[DFT-PBEsol] NaInB2C2 [P-3m1], under an applied pressure of 6 GPa: a = 2.796 Å, lattice parameter c = 9.141 Å, crystal density = 4.921 g cm⁻³, average nearest-neighbor distance = 1.974 Å, shortest C–neighbor distance in the first coordination shell = 1.615 Å, maximum first-shell C–neighbour separation r_max = 1.615 Å
[SevenNet-0 (machine-learned potential)] TiO2 (titanium dioxide) [P42/nmc] (remark: doubtful: the cell is unstable against strain in DFT): elastic stiffness constant C11 = 223.9 GPa, elastic stiffness constant C12 = 299.2 GPa, elastic stiffness constant C13 = 48.70 GPa, elastic stiffness constant C33 = 84.32 GPa, elastic stiffness constant C44 = -55.67 GPa
[GW (G₀W₀@PBE)] LiH [Fm-3m], +2% biaxial strain in the (001) plane, other dimensions held: calculated smallest valence-to-conduction band gap at the same k-point = 4.830 eV
[DFT-PBEsol] rutile-type calcium bromide: average electron effective mass = 0.78 m_0
[MACE-MPA-0 (machine-learned potential)] ordered In0.5Ga0.5As0.5Sb0.5 [P3m1], biaxially strained by -2.4% in the (0001) plane: strain energy Es = 10.21 meV/atom, ⟨σ∥⟩ (tension positive) = -2.279 GPa
[DFT-PBEsol] TiNb6N7 [R-3m]: average volume per atom = 10.3 Å3/atom
[DFT-PBE] PdCrO2 [C2/m], -0.75% biaxial strain in the (010) plane: calculated band-gap energy = 0.00 eV [expt.: unstrained PdCrO2 (R-3m): band gap = 0 eV (a metal, no gap)]
[DFT-HSE06] ZrGeO4 [P-4m2]: calculated band-gap energy = 2.60 eV
[DFT-r2SCAN] Y2Zr2O5Se2 [I4/mmm], under an applied pressure of 4 GPa: hole effective mass (harmonic mean over directions) = 0.537 m_0
[DFT-PBEsol] Ti2VTa2C5 [R-3m]: DOS within ~0.2 eV of EF = 0.337 states/eV per atom, shear modulus (VRH average) = 218.6 GPa, isotropic Young's modulus in the Voigt–Reuss–Hill (VRH) scheme = 529.5 GPa, elastic stiffness constant C11 = 593.0 GPa, elastic stiffness constant C12 = 150.7 GPa, elastic stiffness constant C13 = 176.9 GPa
[rev-vdW-DF2] CrAlO2Cl2 [Pmm2]: a = 3.160 Å, lattice parameter b = 3.770 Å, lattice parameter c = 7.745 Å, crystal density = 3.272 g cm⁻³, average nearest-neighbor distance = 2.062 Å, shortest Cl–neighbor distance in the first coordination shell = 2.313 Å
[Stillinger-Weber (force field)] Hg3Se2Te [Imm2]: minimum optical phonon frequency ω_min at the Γ point (imaginary modes negative) = 49.30 cm^-1
[PBE+rVV10L] Ge2N2O [Cmc21], -3.6% (100) biaxial strain, out-of-plane dimension fixed: calculated band-gap energy = 2.78 eV
[DFT-PBEsol] hcp lithium [P63/mmc], -2% strain applied along the [11-20] axis: calculated band-gap energy = 0.00 eV [expt.: unstrained Li (phase not stated): band gap = 0 eV (a metal, no gap)]
[DFT-PBE] ZnBi2Te4, isolated sheet: VBM depth below vacuum = 5.08 eV
[DFT-PBEsol] In2GaP3 [P3m1]: a = 4.053 Å, lattice parameter c = 19.91 Å, crystal density = 4.600 g cm⁻³, average nearest-neighbor distance = 2.446 Å